DFT results

Ag2Cu7 intermetallic [I4/mmm], (110) surface, 7.7 Å thick layer
functional: r²SCAN
density of states within about 0.2 eV of the Fermi level: 0.299 states/eV per atom

Sr2Ti2Sb2OF2 [I4/mmm], Sn on the Sb site, 1 out of 8
functional: r²SCAN
substitution energy: 1.05 eV

GeBiSbTe4 [P21/m]
functional: rev-vdW-DF2
mean electron mass: 0.10 m_e

TiIn3 [I4/mmm], (100) surface, 6.2 Å film
functional: HISS
remark: doubtful
density of states within about 0.2 eV of the Fermi level: 0.478 states/eV per atom

CaYCuTe3 (calcium yttrium copper telluride) [P21/m], (010) surface, 4.2 Å thick layer
functional: r2SCAN+rVV10+SOC
remark: doubtful: it includes the strain energy of another functional's geometry
surface energy: 0.59 J/m2

LaScO3 (lanthanum scandate) [P21/m], neutral La-on-Sc antisite defect, 30-atom simulation cell
functional: HSE
computed widest gap near the Fermi level: 5.007 eV
computed gap between filled and empty levels: 5.007 eV
experiment: undoped LaScO3 (Pnma): band gap 6.0 eV (onset of optical conductivity)

K2TcF6 (potassium hexafluorotechnetate(IV)) [P-3], Na on the K site, 1 out of 6
functional: r²SCAN
substitution energy: 0.71 eV

MgLaPd2Al intermetallic [P4/nmm], (100) surface, 6.4 Å thick layer
functional: HSE
remark: doubtful: it includes the strain energy of another functional's geometry
surface energy: 1.08 J/m2

TiRu2NiAl2 intermetallic [P4mm]
functional: OFR2
density of states within about 0.4 eV of the Fermi level: 0.417 states/eV per atom

InAl3P3As [P1], Sn on the Al site (site 2 of 3), 1 out of 12
functional: GGA-PBEsol
substitution energy: 1.81 eV

Heusler-type trimanganese silicide, Cr on the Si site, 1 out of 8
functional: r²SCAN
remark: doubtful: two programs disagree under PBEsol
spin polarisation near the Fermi level: -41.26 %
net spin moment of the cell: 75.88 μB
largest spin moment on one atom: 3.530 μB

Cd3Zn2Te5 (cadmium zinc telluride) [Cm], (010) surface, 8.9 Å thick layer
functional: HISS
ionization energy: 6.03 eV

Mg2HgZn2Se5 (magnesium mercury zinc selenide) [R3m], (11-20) surface, 4.1 Å thick layer
functional: HSE03
ionization energy: 6.27 eV

HfNb2Se6 (hafnium niobium selenide) [C2/m], two-dimensional (2D) nanosheet, thickness 1 layer
functional: rev-vdW-DF2
work function: 5.26 eV

AuBe5-type UPt5
functional: GGA-PBEsol
density of states within about 0.4 eV of the Fermi level: 1.356 states/eV per atom
spin polarisation near the Fermi level: 47.53 %
largest spin moment on one atom: 0.758 μB

Si2Se, neutral Si-on-Se antisite defect in a sheet, 24-atom simulation cell
functional: HSE
computed widest gap near the Fermi level: 0.912 eV
computed gap between filled and empty levels: 0.912 eV